{"compound": "wurtzite cuprous hydride", "method": "BEEF-vdW", "B_0 [GPa]": 94, "lab value": "bulk modulus = 72.5 GPa (298 K, DAC XRD compression)"}
{"compound": "strontianite (strontium carbonate)", "method": "revPBE, Reuss's bound, as under hydrostatic pressure", "B_0 [GPa]": 48, "lab value": "bulk modulus = 64 GPa (Brillouin scattering)"}
{"compound": "C15 TaV2", "space_group": "Fd-3m", "method": "r2SCAN+rVV10", "B_0 [GPa]": 213, "lab value": "bulk modulus = 194 GPa (C15, 298 K)"}
{"compound": "corundum-type V2O3", "space_group": "R-3c", "method": "B3LYP", "B_0 [GPa]": 214, "lab value": "bulk modulus = 168.3 GPa (α-Al2O3 type (trigonal), single crystal, 273 K, adiabatic, Hill average, ultrasonic pulse)"}
{"compound": "indium orthovanadate", "space_group": "Cmcm", "method": "r2SCANh, Reuss's bound, as under hydrostatic pressure", "B_0 [GPa]": 84, "lab value": "bulk modulus = 69 GPa (CrVO4-type)"}
{"compound": "pyrite-type PtSb2", "space_group": "Pa-3", "method": "OFR2", "B_0 [GPa]": 120}
{"compound": "iron(III) oxychloride", "space_group": "Pmmn", "method": "HSEsol, Reuss's bound, as under hydrostatic pressure", "B_0 [GPa]": 6, "lab value": "bulk modulus = 45 GPa (FeOCl type, 6 K, XRD equation of state)"}
{"compound": "rock-salt barium monoselenide", "space_group": "Fm-3m", "method": "AM05", "B_0 [GPa]": 38, "lab value": "bulk modulus = 36 GPa (NaCl type, mean cation polyhedral modulus, equals crystal's by symmetry)"}